First-principles data

Formula  Space group  System  experiment  Theory  Remark  Result
Bi2OS2  P4/nmm  -  -  DFT-LDA  -  lowest ω_opt(Γ) (< 0 if imaginary) 24.68 cm-1
LaBiO2S  P21/m, No. 11  -  -  GGA-PBEsol  -  CBM effective mass 0.85 m_0
LaZrNi2Ge2  P-3m1, No. 164  -  -  LAK  -  atomic volume 19.1 Å3/atom
HfTe  P63mc, No. 186  -  -  r²SCAN  -  density 9.160 g cm⁻³; average distance from each atom to its closest neighbor 2.832 Å; cell length a 3.685 Å; lattice parameter c 9.438 Å; minimum Hf–neighbor distance d_min 2.832 Å
4Ha-TaSe2  -  -2% biaxial strain in the (0001) plane  -  HISS+SOC  -  mean density of states in a window of roughly ±0.4 eV centred on E_F 0.438 states/eV per atom
ZrSn2S4Se2  P3m1  +3% uniaxial strain along [11-20]  -  rVV10  without LO-TO splitting  highest optical phonon frequency at Γ 314 cm-1
Ag2CuSbS4  I-42m, No. 121  -  -  HSE  -  calculated minimum direct band gap 0.682 eV
CrB-type ScSi  -  -  a = 3.988, b = 9.882, c = 3.659 Å (powder, experimental cell quoted from ICSD 42946, on the paper's own axes), density 3.36 g/cm³ (CrB type)  r²SCAN  -  cell length a 3.995 Å; length of lattice vector b 9.893 Å; lattice parameter c 3.660 Å; density 3.354 g cm⁻³; average distance from each atom to its closest neighbor 2.599 Å; shortest Sc–neighbor distance in the first coordination shell 2.770 Å
ordered GaP0.5As0.5  Cm, No. 8  -  -  HSE  -  cell length a 14.63 Å; length of lattice vector b 3.929 Å; lattice parameter c 9.387 Å; density 4.710 g cm⁻³; average distance from each atom to its closest neighbor 2.390 Å; β angle of the conventional unit cell 105.8 °
spinel Mg2GeO4  -  +3.6% uniaxial strain along [001]  unstrained Mg2GeO4 (Fd-3m): refractive index 1.769 (powder, at 589 nm, grain immersion in white light)  HSE06+BSE  -  refractive index at λ = 589 nm from the Bethe–Salpeter equation 1.854
LuTaO4  I-4m2, No. 119  -  -  DFT-LDA  doubtful: the cell is unstable against strain in DFT  second-order elastic constant C44 17.28 GPa; Poisson's ratio from the Hill-averaged bulk and shear moduli 0.395; longitudinal wave speed c_L in a polycrystal 5.382 km/s; polycrystalline shear wave velocity 2.244 km/s; Debye temperature from elastic constants 314.4 K
Ti4Ta4Se3S  I4mm  -  -  vdW-DF3-opt2  -  atomic volume 17.9 Å3/atom